Pd6PtCu2 [P42/mnm] was studied in r2SCAN meta-GGA, where its mean Bader charge on palladium atoms equals -0.06 e, its mean Bader charge on platinum atoms equals -0.31 e and its mean Bader charge on copper atoms equals 0.33 e.

Sc2HfIr3 [P4/mmm] was studied in r2SCAN meta-GGA, where its ε′(633 nm) equals -4.2 and its ε2 at 633 nm equals 15.

Ti3Fe2Be [P4/mmm] was studied in r2SCAN meta-GGA, where its plasma frequency ωp equals 2.00 eV, its √⟨v_F²⟩ equals 3.71 ×10⁵ m/s, its product of resistivity and mean free path equals 49.2 ×10⁻¹⁶ Ω m², its minimum unscreened plasma frequency equals 1.99 eV, its ωp,max equals 2.00 eV and its ρ0λ along the best axis equals 46.9 ×10⁻¹⁶ Ω m².

Within r2SCAN meta-GGA, TiNb6Pt [Amm2] is found to have a dNN(Nb–Nb) of 2.76 Å, a Ti–Nb nearest-neighbor distance of 2.76 Å and a Ti–Pt nearest-neighbor distance of 2.77 Å.

Ac3NiAl2O9 [P-3m1] was studied in r²SCAN+U, where its magnetic moment equals 0.07 Bohr magnetons per atom.

Within r²SCAN+rVV10, C24H12I4N2 [P-1] is found to have a mean atomic volume of 13.9 Å³/atom. Experiment gives C24H12I4N2 (P-1) a volume of 14.60 Å³/atom (293 K, diffraction).

Mg2CdZn2Se5 [Imm2] was studied in r²SCAN+rVV10 shifted to the HSE06 gap, where its theoretical optical absorption onset relative to Eg equals 0.16 eV, its threshold energy for direct absorption of 10 per micrometer equals 3.66 eV, its direct absorption coefficient at 589 nm equals 0.00 per μm and its ideal solar cell efficiency η (thickness L = 0.5 μm, direct absorption) equals 10.6 %.

NaWSbO6 [Imma] was studied in r2SCAN meta-GGA, where its W 5d orbital occupancy per atom equals 3.0, its occupied W 5d band center relative to the valence band maximum equals -4.13 eV, its Sb 5s orbital occupancy per atom equals 0.6, its occupied Sb 5s band center relative to the valence band maximum equals -8.10 eV, its Sb 5p orbital occupancy per atom equals 1.0 and its occupied Sb 5p band center relative to the valence band maximum equals -4.74 eV.